r2SCAN predicts that BaMg2Bi2 (I4/mmm) has a wavenumber of the lowest-lying optical phonon at the Brillouin zone centre (negative if imaginary) of 47.38 cm^-1, an average lattice thermal conductivity at 300 K of 1.493 W m-1 K-1, a phonon thermal conductivity perpendicular to the c-axis at 300 K of 1.783 W m-1 K-1 and a lattice thermal conductivity (κxx + κyy + κzz)/3 at 300 K with one isotope per element of 1.571 W m-1 K-1. r2SCAN gives orthorhombic LuMgNO (No. 51) a crystal density of 7.013 g/cm^3, an avg. NN distance rNN of 2.074 angstrom, a unit-cell parameter a of 4.614 angstrom, a lattice parameter b of 3.828 angstrom, a length of lattice vector c of 6.148 angstrom and an avg. NN distance at the Lu site (4 neighbors) of 2.212 angstrom. r2SCAN+SOC gives Ca2Ag3Ga (Cm) (remark: doubtful: it includes the strain energy of another functional's geometry) a formation energy of -0.4 eV per atom. r2SCAN predicts that trigonal Ni2YP2 (No. 164) (cell parameters taken from ScNi2P2) has an avg. NN distance rNN of 2.256 angstrom and an avg. NN distance at the Y site (6 neighbors) of 2.717 angstrom. optB88-vdW gives trigonal Ag2NaRbTe2 (No. 164) a volume of 30 Å^3/atom. When unstrained GaAgSe2 (I-42d) is measured, the highest zone-centre phonon is 254.8 cm⁻¹ (Raman scattering). PET-OMAD-S+D3(BJ) (machine-learned potential) predicts that chalcopyrite GaAgSe2 (No. 122) (+2.4% [110] uniaxial strain) (remark: without LO-TO splitting) has an ω_max(Γ) of 249 cm^-1. HSE06 gives tetragonal Al3GaP2Sb2 (No. 115) a calculated min. direct gap of 1.476 eV. HSEsol predicts that rhombohedral PtTa3Hf2 (No. 166) has a calculated E_gap of 0.0 eV. In the lab, AuKSe (Cmcm) shows a volume of 29.27 Å³/atom (diffraction). PET-MAD-S 1.6 (machine-learned potential) gives orthorhombic AuKSe (No. 62) a volume of 33 Å^3/atom. GAM gives Zr2Ni2GaSb (I-42d) (remark: doubtful) a harmonic average of the effective mass of holes over crystal directions of 0.993 m_0. r2SCAN predicts that monoclinic RbCsAs2F8 (No. 5) has a static relative permittivity of 6. RS-DDH gives tetragonal Cd2SeTe (No. 122) (external pressure of 1.5 GPa) a calculated min. direct gap of 1.510 eV. rMS-RPBEl gives SnPbSeTe (C2) a formation energy of -0.3 eV per atom. PBEsol predicts that rhombohedral CaBaSe2 (No. 166) has a compression modulus of 45 GPa. TASK predicts that Sr2LaAgF8 (I4/mmm) (on the lattice of Ca2LaAgF8) has a calculated E_gap of 5.6 eV. GFN1-xTB (tight binding) gives trigonal Si5C (No. 156) (external pressure of 6 GPa) a volume of 17 Å^3/atom. r2SCAN gives rhombohedral Lu2MgGeO6 (No. 146) ((0001) biaxial strain, ε = -1.2%) (remark: without LO-TO splitting) an ω_max(Γ) of 704 cm^-1. r2SCAN gives orthorhombic ZrTa2C3 (No. 71) a ρ(300 K) of 20 μΩ·cm. MACE-MPA-0 (machine-learned potential) gives orthorhombic Pt2YLa (No. 38) (+1.6% (001) biaxial strain, out-of-plane dimension fixed) a total energy per atom referenced to zero strain of 7.224 meV per atom and an average in-plane normal stress (+ tensile, − compressive) of 2.898 GPa. r2SCAN+SOC predicts that tetragonal Ir3Ge (No. 140) has an average DOS within approximately ±0.4 eV of the Fermi level of 0.583 states/eV per atom. PET-MAD-S 1.6 (machine-learned potential) predicts that rhombohedral SnGe5Pb2 (No. 160) has a shear modulus (VRH average) of 12.57 GPa, an E_Hill of 34.29 GPa, a stiffness matrix element C11 of 56.76 GPa, a stiffness matrix element C12 of 31.15 GPa, a stiffness matrix element C13 of 37.77 GPa and a stiffness matrix element C33 of 50.27 GPa. r2SCAN predicts that ScInAl2N4 (C2/m) (at 4 GPa) has a wavenumber of the lowest-lying optical phonon at the Brillouin zone centre (negative if imaginary) of 173.2 cm^-1, an average lattice thermal conductivity at 300 K of 15.14 W m-1 K-1 and a lattice thermal conductivity (κxx + κyy + κzz)/3 at 300 K with one isotope per element of 15.15 W m-1 K-1. PBEsol predicts that tetragonal Ti2SrKO6 (No. 123) (remark: without LO-TO splitting) has an ω_max(Γ) of 730 cm^-1. HSE06 predicts that tetragonal RhMo2Ti3 (No. 123) (remark: without LO-TO splitting) has an ω_max(Γ) of 314 cm^-1.